DFT results

| compound | symmetry | case | functional | remark | result | experiment |
|---|---|---|---|---|---|---|
| Hf3Pt2SSe9 | P3m1 | - | rVV10 | doubtful: the gap is so narrow that the bands may be crossed or inverted | calculated smallest direct gap 0.855 eV | - |
| trigonal BaSi2 | P-3m1 | - | LDA | - | density of states within about 0.2 eV of the Fermi level 0.372 states/eV per atom; mean Fermi velocity 5.796 10⁵ m/s | - |
| trigonal NaMgCuF<sub>6</sub> | P312, trigonal | - | HSE | - | volume 12.6 Å³/atom | - |
| hexagonal tungsten monosulfide | P-6m2, hexagonal | - | LDA | - | formation energy -0.14 eV/atom | - |
| orthorhombic ScSn<sub>2</sub>TaO<sub>6</sub> | Amm2, orthorhombic | - | sX-LDA | - | calculated band gap 2.89 eV | - |
| tetragonal Rb<sub>2</sub>TeF<sub>4</sub>Br<sub>2</sub> | I4/mmm, tetragonal | - | LDA | - | formation energy -2.14 eV/atom | - |
| orthorhombic Y<sub>2</sub>Mn<sub>3</sub>NiGe<sub>4</sub> | C222, orthorhombic | - | PET-OMat-S (machine-learned potential) | - | bulk modulus 99 GPa | - |
| 1T-titanium ditelluride | - | - | HSE06+D3(BJ) | - | lowest optical phonon at the zone centre (negative if imaginary) 113.5 cm⁻¹ | - |
| trigonal InGa<sub>5</sub>Sb<sub>6</sub> | P3m1, trigonal | -3% (10-10) biaxial strain | r²SCAN | - | volume 28.6 Å³/atom | - |
| monoclinic Li<sub>2</sub>PbGeTeS<sub>2</sub>Se | Cm, monoclinic | - | GGA-PBEsol | doubtful: the cell and its end members may not have kept one structure | energy of mixing from Li2PbGeS3Se and Li2PbGeTe3Se in the Cm structure 12.12 meV/atom | - |
| NaCl-type magnesium selenide | - | uniaxial ε_[111] = -2.25%, ε<sub>⊥</sub> = 0 | LDA | - | energy relative to the unstrained cell 4.485 meV/atom; uniaxial stress, positive in tension -3.045 GPa | - |
| rhombohedral Ag<sub>6</sub>N<sub>2</sub>O<sub>6</sub>SeS | R3, rhombohedral | - | HLE17 | doubtful | hole mass (harmonic mean over directions) 2.593 m_e | - |
| orthorhombic BaSrCdBr<sub>6</sub> | Imm2, orthorhombic | - | HSE | - | calculated smallest direct gap 3.320 eV; hole mass (harmonic mean over directions) 1.531 m_e | - |
| orthorhombic strontium peroxide | Cmcm, orthorhombic | (001)-plane biaxial strain: +2%, cell clamped out of plane | r²SCAN | - | energy relative to the unstrained cell 5.983 meV/atom; mean in-plane stress, positive in tension 2.579 GPa | - |
| rhombohedral ruthenium monosilicide | R-3m, rhombohedral | - | r²SCAN | - | lattice constant a 4.121 Å; lattice constant c 5.060 Å; density 8.648 g/cm³; mean distance to the nearest neighbour 2.524 Å; mean distance from Si to its 8 nearest neighbours 2.526 Å | RuSi (cubic): density = 8.246 g/cm³ |
| cubic perovskite BaNbO<sub>3</sub> | - | - | GGA-PBEsol | - | volume 13.5 Å³/atom | volume = 13.18 Å³/atom (diffraction) |